Computed values

At the hybrid DFT (HSE06) level, Sb substituting for Nb (next to 1 C and 5 N) in Ti5Nb3C2N6 in Pm (1 in 6) shows a density of states within about 0.4 eV of the Fermi level of 0.303 states/eV per atom.
At the DFT-PBEsol level, B2 PtAl in Pm-3m shows a density of states within about 0.2 eV of the Fermi level of 0.336 states/eV per atom and a mean Fermi velocity of 9.252 10⁵ m/s.
At the PBEsol+DMFT level, Cu substituting for Co (site 2 of 2) in Co3Pd in I4/mmm (6.67% Cu) shows a largest lasting moment of a d shell in the paramagnet of 1.438 μB and a largest instantaneous moment of a d shell of 1.824 μB.
According to DFT (LDA), neutral Va(Mg) (site 3 of 3) in monoclinic Mg3GaAlN4 in Cc (36-atom cell, from the pure elements) (remark: doubtful: it includes the strain energy of another functional's geometry) has a defect formation energy of 4.22 eV.
At the r²SCAN+SOC level, neutral Va(Pt) (site 2 of 3) in orthorhombic Pt5PdZn2 in Pbam (32-atom cell) shows a density of states within about 0.4 eV of the Fermi level of 0.755 states/eV per atom.
At the mBEEF level, the (010) surface of SrMgSn in Pnma (7.3 Å film) shows an electron affinity of 3.59 eV.
According to hybrid DFT (HSE06), monoclinic K2ZnTe2 in C2/c has a calculated widest gap near the Fermi level of 2.912 eV and a calculated gap between filled and empty levels of 2.912 eV. Measurements on K2ZnTe2 (Ibam) find a band gap of 3.0 eV (powder, optical).
At the r²SCAN+SOC level, Ca3Au8Sn3 in P-1 shows a density of states within about 0.4 eV of the Fermi level of 0.366 states/eV per atom.
At the DFT (r2SCAN) level, As substituting for N (next to 5 Ta) in Ta5MoN6 in P31m (1 in 18) (remark: doubtful: two programs disagree under PBEsol) shows a substitution energy of 6.08 eV.
At the hybrid DFT (HSE06) level, neutral Si(C) (site 1 of 2) in rhombohedral Si6C in R3m (42-atom cell) shows a density of states within about 0.4 eV of the Fermi level of 0.021 states/eV per atom.
At the hybrid DFT (HSE06) level, Zn substituting for Ga (10-fold site) in CaAg6Ga4 in P-6m2 (12.5% Zn) shows a density of states within about 0.4 eV of the Fermi level of 0.298 states/eV per atom.
According to TPSS, the orthorhombic RbK2Cl3(010) surface in Immm (6.4 Å film) has an electron affinity of 0.98 eV.
According to DFT-PBEsol, the orthorhombic Mn2HfWO8(010) surface in Cmmm (3.5 Å film) (remark: not the ground state) has a net moment of 0.67 μB/atom.
According to DFT-PBEsol, neutral F(i) in trigonal RbHgBiBr6 in P312 (27-atom cell, from the pure elements) has a defect formation energy of -1.32 eV.
At the SOGGA level, the hexagonal LiYbPb(11-20) surface in P-6m2 (7.3 Å film) shows a density of states within about 0.2 eV of the Fermi level of 0.493 states/eV per atom.
According to DFT (r2SCAN), the tetragonal Si7C(100) surface in I-42m (12.9 Å film) has a surface energy of 1.87 J/m2.
At the DFT (r2SCAN) level, the monoclinic PdAu3Al(001) surface in C2/m (18.4 Å film) shows a density of states within about 0.2 eV of the Fermi level of 0.327 states/eV per atom.
At the DFT-PBEsol level, Pt(Ag) in monoclinic Au6Ag2Zn3 in C2/m (1 in 6) (remark: doubtful) shows a density of states within about 0.4 eV of the Fermi level of 0.263 states/eV per atom.
At the MACE-MPA-0 (machine-learned potential) level, hexagonal Mn2AsSb in P-6m2 shows an energy of formation of -0.16 eV/atom.
According to B3LYP, F(O) (5-fold site) in monoclinic Rb3FeO3 in C2/m (1 in 12) has a calculated widest gap near the Fermi level of 2.686 eV, a calculated gap between filled and empty levels of 2.686 eV, a net spin moment of the cell of 1 μB and a largest spin moment on one atom of 3.801 μB.
At the DFT-PBEsol level, the orthorhombic HgZn4S3Se2(100) surface in Imm2 (7.9 Å film) shows an electron affinity of 4.17 eV.
At the MGGAC level, neutral Va(Pd) (next to 2 Au, 4 In and 6 Pd) in tetragonal Pd5AuIn2 in I4/mmm (32-atom cell) shows a density of states within about 0.4 eV of the Fermi level of 0.391 states/eV per atom.
According to DFT-PBEsol, Na(Al) in rhombohedral LaAlO3 (1 in 8) (remark: doubtful: the moment doesn't fit the electron count, so bands are partly filled on this k-mesh) has a net spin moment of the cell of 1.866 μB and a largest spin moment on one atom of 0.103 μB.
At the DFT (r2SCAN) level, Sc4Ag2CuAl in R-3m shows a lattice constant a of 4.774 Å and a lattice constant c of 23.29 Å.